DFT results

Task: estimate the PBEsol result for V3IrNi3Si5 (space group R3m).
Answer: D(E) averaged from about 0.4 eV below to about 0.4 eV above EF 0.612 states/eV per atom, electron spin polarization in an energy window around EF 1.63 % and maximum local spin moment 0.441 μ_B

Q: What does PBEsol give for ordered GaO3Br0.5Cl0.5 (space group R3m)?
A: The Debye temperature ΘD from the average sound velocity is 219.7 K.

Task: estimate the r²SCAN result for RuCuAl3 (space group I4mm) (strained +6.75% in shear between [110] and [001]).
Answer: average nearest-neighbor distance ⟨dNN⟩ 2.487 Å, shortest Ru–neighbor distance in the first coordination shell 2.497 Å and distance from Ru to its farthest first-shell neighbor 3.124 Å

Task: estimate the HSE06 result for CsGeSbI6 (space group P-31m).
Answer: enthalpy of formation -0.67 eV/atom

Q: What does HSE06@PBE give for ordered GaTe0.25Se0.75 (space group P63mc) (uniaxial [1-100] strain of +1.5%)?
A: The calculated smallest direct gap is 0.930 eV.

Task: estimate the PBEsol result for Hf2Ge (space group I4/mcm) (under uniaxial strain of +3% in the [110] direction, other dimensions fixed).
Answer: D(E) averaged from about 0.2 eV below to about 0.2 eV above EF 0.424 states/eV per atom and tension-positive uniaxial stress 6.980 GPa

Task: estimate the PBEsol result for Rh4As4Te3Se (space group R3).
Answer: enthalpy of formation -0.54 eV/atom

When Ta2SnO6 (Cc) at ambient pressure is measured, the volume is 12.85 Å³/atom (diffraction).
Q: What does PBEsol give for Ta2SnO6 (space group C2/c) (at 10 GPa)?
A: The volume per atom is 11.9 Å^3/atom.

Task: estimate the optPBE-vdW result for Co3Ga2 (space group P4/mmm) (remark: doubtful).
Answer: D(E) averaged from about 0.2 eV below to about 0.2 eV above EF 0.799 states/eV per atom and electron spin polarization in an energy window around EF -29.71 %

Q: What does r2SCAN+D3(BJ)-ATM+SOC give for K2TaAlO6 (space group I4/mmm)?
A: The volume per atom is 11.8 Å^3/atom.

Q: What does PBEsol give for Cs2LiRhF6 (space group Fm-3m) (remark: doubtful)?
A: The reciprocal of the direction-averaged inverse hole effective mass is 8.148 m_e.

Q: What does r²SCAN give for Mg2Pb3Se3S2 (space group Imm2) (uniaxial [100] strain of +1.5%)?
A: The electron effective mass is 0.28 m_e.